Simulation summary

Compound; Symmetry; System; Theory; Result; lab value
cubic perovskite BaTiO₃; -; -; GGA-PBE; "unit cell dimension a 4.027 angstrom; ρ_calc 5.930 g/cm^3; mean nearest-neighbor separation 2.180 angstrom"; a = 4 Å (cubic perovskite), density 6 g/cm³ (cubic perovskite, approximate)
LaBiGa2O6; P4/mmm; at 12 GPa; GGA-PBE; "unit cell dimension a 3.833 angstrom; lattice parameter c 7.656 angstrom; ρ_calc 8.611 g/cm^3; mean nearest-neighbor separation 2.072 angstrom; minimum first-shell distance around Ga 1.906 angstrom; longest Ga–neighbour distance in the first coordination sphere 1.922 angstrom"; -
CdInAlO4; R3m; at 1.5 GPa; GGA-PBE; "unit cell dimension a 3.348 angstrom; lattice parameter c 27.21 angstrom; ρ_calc 6.000 g/cm^3; mean nearest-neighbor separation 2.012 angstrom; minimum first-shell distance around O 1.852 angstrom; longest O–neighbour distance in the first coordination sphere 2.231 angstrom"; -
Mn2SSe; P4mm; -; rVV10; "unit cell dimension a 3.974 angstrom; lattice parameter c 5.296 angstrom; ρ_calc 4.387 g/cm^3; mean nearest-neighbor separation 2.391 angstrom; minimum first-shell distance around Se 2.490 angstrom; longest Se–neighbour distance in the first coordination sphere 2.490 angstrom"; -
In2Si2O7; C2/m; at 6 GPa; GGA-PBEsol; "unit cell dimension a 6.574 angstrom; b lattice parameter 8.512 angstrom; lattice parameter c 4.678 angstrom; ρ_calc 5.162 g/cm^3; mean nearest-neighbor separation 1.711 angstrom; average Si-site bond length (4 nearest neighbors) 1.626 angstrom"; "In2Si2O7 (C2/m): a = 6.626, b = 8.604, c = 4.707 Å (single crystal, 300 K, single-crystal X-ray diffraction, on the paper's own axes); In2Si2O7 (C2/m) at ambient pressure: density 5112 kg/m³, or 5.112 g/cm³"
WMo2S4Se2; P3m1; -; rev-vdW-DF2; "unit cell dimension a 3.215 angstrom; lattice parameter c 18.80 angstrom; ρ_calc 6.531 g/cm^3; mean nearest-neighbor separation 2.443 angstrom; minimum first-shell distance around W 2.418 angstrom; longest W–neighbour distance in the first coordination sphere 2.537 angstrom"; -
ordered Rb₀.₅K₀.₅CaF₃; Fm3̄m; -; r2SCAN meta-GGA; "unit cell dimension a 8.886 angstrom; ρ_calc 3.017 g/cm^3; mean nearest-neighbor separation 2.406 angstrom; minimum first-shell distance around K 3.142 angstrom; longest K–neighbour distance in the first coordination sphere 3.142 angstrom"; -
ordered Ge₀.₂₅Si₀.₇₅O₂; P2/m; +2% [100] uniaxial strain; GGA-PBEsol; "unit cell dimension a 4.332 angstrom; b lattice parameter 2.725 angstrom; lattice parameter c 8.449 angstrom; ρ_calc 4.743 g/cm^3; mean nearest-neighbor separation 1.793 angstrom; minimum first-shell distance around Si 1.772 angstrom"; -
Pb2SSe; -; sheet; GGA-PBEsol; "unit cell dimension a 4.250 angstrom; b lattice parameter 4.252 angstrom; mean nearest-neighbor separation 2.726 angstrom; thickness d from the bottommost to the topmost atom 2.780 angstrom; minimum first-shell distance around Pb 2.671 angstrom; longest Pb–neighbour distance in the first coordination sphere 3.045 angstrom"; -
Mn₄CoC₂P; I4/mcm; -; GGA-PBE; "unit cell dimension a 5.528 angstrom; lattice parameter c 9.482 angstrom"; -
LaPt₂Ge₂; I4/mmm; at 8 GPa; DFT-LDA; "unit cell dimension a 4.236 angstrom; lattice parameter c 9.894 angstrom; ρ_calc 12.61 g/cm^3; mean nearest-neighbor separation 2.597 angstrom; average Pt-site bond length (4 nearest neighbors) 2.469 angstrom"; LaPt2Ge2 (CeAl2Ga2 type, I4/mmm) at ambient pressure: a = 4.412, c = 9.923 Å
NdNiAs; P6₃/mmc; -; GGA-PBE; "unit cell dimension a 4.125 angstrom; lattice parameter c 16.13 angstrom"; -
BaCoGe2; Pnma; -; GGA-PBE; "unit cell dimension a 7.466 angstrom; b lattice parameter 4.060 angstrom; lattice parameter c 12.58 angstrom"; -
ordered MgS₀.₈₇₅Se₀.₁₂₅; P3m1; -; GGA-PBEsol; "unit cell dimension a 4.025 angstrom; lattice parameter c 26.19 angstrom; ρ_calc 2.250 g/cm^3; mean nearest-neighbor separation 2.452 angstrom; minimum first-shell distance around S 2.441 angstrom; longest S–neighbour distance in the first coordination sphere 2.455 angstrom"; -
In₂Hf₂O₇; C2/m; at 5 GPa; GGA-PBE; "unit cell dimension a 6.826 angstrom; b lattice parameter 8.781 angstrom; lattice parameter c 5.450 angstrom; ρ_calc 7.184 g/cm^3; mean nearest-neighbor separation 1.986 angstrom; average Hf-site bond length (4 nearest neighbors) 1.966 angstrom"; -
güggenite (MgCu₂O₃); -; (001) plane strained biaxially by -1.5%; GGA-PBEsol; "unit cell dimension a 3.961 angstrom; b lattice parameter 9.179 angstrom; lattice parameter c 3.230 angstrom; ρ_calc 5.640 g/cm^3; mean nearest-neighbor separation 1.923 angstrom; minimum first-shell distance around O 1.893 angstrom"; MgCu2O3 (Pmmn): a = 4, b = 9.35, c = 3.19 Å (diffraction, on the paper's own axes)
MgSnO3; R32; -1.2% uniaxial strain along [11-20]; GGA-PBEsol; "unit cell dimension a 5.258 angstrom; lattice parameter c 14.23 angstrom; ρ_calc 5.633 g/cm^3; mean nearest-neighbor separation 2.037 angstrom; minimum first-shell distance around O 2.026 angstrom; longest O–neighbour distance in the first coordination sphere 2.217 angstrom"; -
Si5C4Ge; Imm2; -; r2SCAN meta-GGA; "unit cell dimension a 3.156 angstrom; b lattice parameter 16.43 angstrom; lattice parameter c 4.596 angstrom; ρ_calc 3.638 g/cm^3; mean nearest-neighbor separation 1.943 angstrom; minimum first-shell distance around Si 1.890 angstrom"; -
NaInTe2; I4/mcm; -; r2SCAN meta-GGA; "unit cell dimension a 8.381 angstrom; lattice parameter c 7.250 angstrom; ρ_calc 5.126 g/cm^3; mean nearest-neighbor separation 3.011 angstrom; minimum first-shell distance around Na 3.563 angstrom; longest Na–neighbour distance in the first coordination sphere 3.625 angstrom"; a = 8.33, c = 7.27 Å (diffraction)
rock-salt BaS; Fm3̄m; at 1.5 GPa; r2SCAN meta-GGA; "unit cell dimension a 6.355 angstrom; ρ_calc 4.383 g/cm^3; mean nearest-neighbor separation 3.178 angstrom; minimum first-shell distance around S 3.178 angstrom; longest S–neighbour distance in the first coordination sphere 3.178 angstrom; ΔV/V0 -3.064 %"; "BaS (cubic, Fm-3m) at ambient pressure: density 4.3 g/cm³ (293 K); BaS (rock salt, Fm-3m) at ambient pressure: a = 6.35 Å (298 K)"
Co₆HfZr₂Si₆; C2/m; (100) plane strained biaxially by +2%; GGA-PBE; "unit cell dimension a 10.23 angstrom; b lattice parameter 3.813 angstrom; lattice parameter c 11.44 angstrom; ρ_calc 7.085 g/cm^3; mean nearest-neighbor separation 2.387 angstrom; minimum first-shell distance around Co 2.247 angstrom"; -
ordered CdS₀.₂₅Se₀.₂₅Te₀.₅; Pm; (001) plane strained biaxially by +1.5%; GGA-PBEsol; "unit cell dimension a 7.308 angstrom; b lattice parameter 4.466 angstrom; lattice parameter c 7.480 angstrom; ρ_calc 5.550 g/cm^3; mean nearest-neighbor separation 2.635 angstrom; minimum first-shell distance around Te 2.769 angstrom"; -
ZrSSe; P3m1; -; PBE+D3(BJ); "unit cell dimension a 3.681 angstrom; lattice parameter c 5.868 angstrom; ρ_calc 4.878 g/cm^3; mean nearest-neighbor separation 2.595 angstrom"; -
Ta₃AlC₂; P6₃/mmc; -3% [0001] uniaxial strain; DFT-LDA; "unit cell dimension a 3.090 angstrom; lattice parameter c 18.44 angstrom; ρ_calc 12.93 g/cm^3; mean nearest-neighbor separation 2.266 angstrom; minimum first-shell distance around Ta 2.158 angstrom; longest Ta–neighbour distance in the first coordination sphere 2.195 angstrom"; unstrained Ta3AlC2 (P63/mmc): a = 3.1, c = 19.2 Å (293 K, diffraction), density 12.2 g/cm³ (theoretical density from lattice parameters)
InSb; -; +1.2% [111] uniaxial strain; GGA-PBE; "unit cell dimension a 6.651 angstrom; ρ_calc 5.341 g/cm^3; mean nearest-neighbor separation 2.876 angstrom; minimum first-shell distance around Sb 2.876 angstrom; longest Sb–neighbour distance in the first coordination sphere 2.891 angstrom; mean transverse strain ε_trans -0.254 %"; "unstrained InSb (F-43m): density 5.77 g/cm³ (300 K); unstrained InSb (cubic, F-43m): a = 6.48 Å"
VW₃Ge₂Si₆; Cm; (100) plane strained biaxially by +1%; GGA-PBEsol; "unit cell dimension a 7.864 angstrom; b lattice parameter 4.590 angstrom; lattice parameter c 9.176 angstrom; ρ_calc 9.188 g/cm^3; mean nearest-neighbor separation 2.591 angstrom; minimum first-shell distance around Ge 2.579 angstrom"; -
V₂WCN₂; Amm2; (001) plane strained biaxially by +1.5%; GGA-PBEsol; "unit cell dimension a 2.755 angstrom; b lattice parameter 2.840 angstrom; lattice parameter c 14.27 angstrom; ρ_calc 9.691 g/cm^3; mean nearest-neighbor separation 2.099 angstrom; minimum first-shell distance around V 2.074 angstrom"; -
rock-salt NiH; -; -; GGA-PBEsol; "unit cell dimension a 3.669 angstrom; ρ_calc 8.029 g/cm^3; mean nearest-neighbor separation 1.834 angstrom"; a = 3.74 Å (NaCl type)
CoCuSbP; P3m1; (112̄0) plane strained biaxially by -1%; GGA-PBE; "unit cell dimension a 3.673 angstrom; lattice parameter c 5.373 angstrom; ρ_calc 7.208 g/cm^3; mean nearest-neighbor separation 2.367 angstrom; minimum first-shell distance around Co 2.269 angstrom; longest Co–neighbour distance in the first coordination sphere 2.568 angstrom"; -
NiS; Fm3̄m; -; GGA-PBEsol; "unit cell dimension a 4.656 angstrom; ρ_calc 5.972 g/cm^3; mean nearest-neighbor separation 2.328 angstrom; minimum first-shell distance around Ni 2.328 angstrom; longest Ni–neighbour distance in the first coordination sphere 2.328 angstrom"; NiS (millerite, R3m): density 5.3 g/cm³
GeTiO4; Cmmm; -; GGA-PBE; "unit cell dimension a 6.478 angstrom; b lattice parameter 6.505 angstrom; lattice parameter c 2.920 angstrom; ρ_calc 4.980 g/cm^3; mean nearest-neighbor separation 1.930 angstrom"; -
CdZn₂O₃; R3; at 5 GPa; GGA-PBEsol; "unit cell dimension a 5.721 angstrom; lattice parameter c 16.12 angstrom; ρ_calc 6.348 g/cm^3; mean nearest-neighbor separation 1.980 angstrom; average Cd-site bond length (4 nearest neighbors) 2.152 angstrom"; -